Simulation summary

Be2SbN3 (No. 36) | DD-RSH-CAM | calculated band gap 3.57 eV
BaInGeH (No. 156) | HSE06 | calculated band gap 0.80 eV
SrZnPd4 (Cmmm) | HSE06 | calculated band gap 0.00 eV
sodium azide (NaN3) (No. 166) | vdW-DF2 | calculated band gap 3.82 eV
ordered In0.6Ga0.4P0.4Sb0.6 (No. 160), with the lattice vectors of In3Al2P2Sb3 | HSE06 | calculated band gap 0.00 eV
AgAuCuSbTe4 (No. 16), with the lattice vectors of AgAuCuVTe4 | HISS | calculated band gap 0.00 eV
cesium lithium selenide (CsLiSe) (No. 129) | HSE06@PBE | calculated band gap 3.35 eV
B7P2As3Sb2 (No. 160), +2.4% (11-20) biaxial strain | CAM-B3LYP | calculated band gap 3.58 eV
In3AlN3Sb (Cm) | rev-vdW-DF2 | calculated band gap 0.00 eV
ordered In0.5Ga0.5P0.75As0.25 (No. 160) | PBEsol | calculated band gap 0.49 eV
PdPtGe2S4Se2 (No. 8) | DD-RSH-CAM | calculated band gap 2.31 eV
intermetallic Ti2Bi (No. 139), +2% (100) biaxial strain | r2SCAN | calculated band gap 0.00 eV
Nb2TiSnS8 (P-1), -1.5% uniaxial strain along [001] | mTASK | calculated band gap 0.00 eV
barium magnesium telluride (BaMgTe2) (No. 62) | SCAN | calculated band gap 2.05 eV
indium gallium aluminum phosphide (In2GaAl3P6) (No. 157) | HSE06 | calculated band gap 2.24 eV
VGeO4 (No. 82) | HISS | calculated band gap 4.03 eV
orthorhombic cadmium diphosphide, -1.2% (001) biaxial strain | HSE06 | calculated band gap 2.11 eV; vs experiment: unstrained CdP2 (phase not stated): band gap = 2.02 eV
Cd2HgSe2Te (Cm) | HSE06 | calculated band gap 0.41 eV
MnRe3Ga4Si4 (I4mm) | SOGGA11 | calculated band gap 0.17 eV
3R-molybdenum diselenide | GFN1-xTB (tight binding) (remark: doubtful: it relaxed to a cell whose proportions differ from the given one's by over 8%) | calculated band gap 1.00 eV; vs experiment: MoSe2 (R3m): optical gap = 1.54 eV (nanostructure, 1 layer, photoluminescence)
zinc-blende CdSe (F-43m), +3% biaxial strain in the (111) plane, other dimensions held | LDA | calculated band gap 0.23 eV; vs experiment: unstrained CdSe (zincblende, F-43m): band gap = 1.7 eV (300 K)
Sr2CdO2ClBr (No. 107), with the lattice vectors of Sr2ZnO2ClBr | DD-PBE0 | calculated band gap 2.84 eV
TlHF2 (No. 166), uniaxially strained by +1% along [0001], zero transverse strain | PBEsol | calculated band gap 3.80 eV
B2AsP (No. 156), 3/3 superlattice | GFN1-xTB (tight binding) | calculated band gap 1.59 eV